Simulation summary

According to hybrid DFT (HSE06), monoclinic C2H6Ag2N12 (C2/c) has a calculated band gap of 1.71 eV.
At the hybrid DFT (HSE06) level, monoclinic Cl6KTl2Y (P2_1/c) shows a calculated band gap of 5.29 eV.
According to r2SCAN+rVV10, rhombohedral Bi3K3SnTe8 (R-3m) has a calculated band gap of 0.27 eV.
According to hybrid DFT (HSE06), orthorhombic Ag2SnTe4Tl2 (Fmm2) has a calculated band gap of 0.91 eV.
At the hybrid DFT (HSE06) level, Ra3CdNb2O9 (P-3m1) shows a calculated band gap of 4.48 eV.
According to r2SCAN+rVV10, K2BaCdAs2 (Pmc21) has a calculated band gap of 0.49 eV.
According to hybrid DFT (HSE06), tetragonal BaMnS5Y2 (I4/mcm) has a calculated band gap of 2.09 eV.
At the DFT (r2SCAN) level, orthorhombic LaS3Tm (Pnma) (remark: 4f levels left out) shows a calculated band gap of 1.17 eV. As measured, it has a band gap of 1.6 eV (diffuse reflectance).
At the hybrid DFT (HSE06) level, monoclinic Ag2CuO6Pt2 (C2/m) shows a calculated band gap of 2.47 eV.
At the hybrid DFT (HSE06) level, rhombohedral Br6K2RbV (R3) shows a calculated band gap of 2.91 eV.
According to hybrid DFT (HSE06), monoclinic CuSe4Ti2 (C2/m) has a calculated band gap of 0.00 eV.
According to hybrid DFT (HSE06), monoclinic S3Tl2U (P2_1/m) has a calculated band gap of 2.09 eV.
According to DFT (r2SCAN), orthorhombic CFe2PZr (Cmcm) has a calculated band gap of 0.00 eV.
According to DFT (r2SCAN), rhombohedral Al2Au2CaMg2 (R-3m) has a calculated band gap of 0.00 eV.
At the hybrid DFT (HSE06) level, monoclinic C8H14INO2Si (P2_1) shows a calculated band gap of 3.37 eV.
According to DFT (r2SCAN), orthorhombic CaPdSi (Imm2) has a calculated band gap of 0.00 eV.